Computed values

Compound  Space group  System  observed  Theory  Remark  Computed band gap [eV]
face-centered cubic Ru  -  (110)-oriented surface, 12.0 Å thick film  bulk Ru (phase not stated): band gap = 0 eV (a metal, no gap)  r2SCAN  -  0.00
In3Al2As3Sb2  Imm2  -  -  LDA  -  0.00
ZrSn2S6  P-31m  freestanding sheet, 2 layers thick  -  HISS+SOC  -  2.20
Rh2Ni3  -  (0001) film, about 10 Å thick ({111} on the underlying cubic axes), with Pt for the outermost Ni  -  HISS  -  0.00
Na4LiI5  Immm  -  -  HSE06  -  4.70
L12 VNi3  -  -  -  LDA  -  0.00
Sr3SSe2  P-3m1  -  -  HSE06  -  3.14
RbSrCl3  Pnma  (001)-oriented surface, 11.4 Å thick film  -  HSE06  -  5.88
AgAl3  P4/nmm  (100)-oriented surface, 8.6 Å thick film  -  r2SCAN  -  0.00
Sc4PdZnGa2  R-3m  (11-20)-oriented surface, 4.7 Å thick film  -  HSE06  -  0.00
Pb2SnSSe2  Imm2  (100)-oriented surface, 6.3 Å thick film  -  PBEsol  -  0.16
Cs2SnHgBr6  R-3  (10-10) surface, 9.2 Å film  -  HSE06  doubtful: the cells may differ in a second way, such as a distortion that only some of them made, so their differences needn't come from the stated change  3.05
KBiS2  P-3m1  -  KBiS2 (R-3m): band gap = 1.55 eV (powder, diffuse reflectance)  sX-LDA  -  1.55
LaYCoIn  Cmc21  -  -  PBEsol+DMFT  -  0.00
Al2MnWO8  Cmmm  (010) surface, 9.7 Å film  -  PBEsol  -  0.21
Fe2Ga2S5  P-3m1  sheet, 2 layers  -  HSE06  not the ground state; doubtful: the cells may be in different spin or electronic states, so their differences needn't come from the stated change  1.58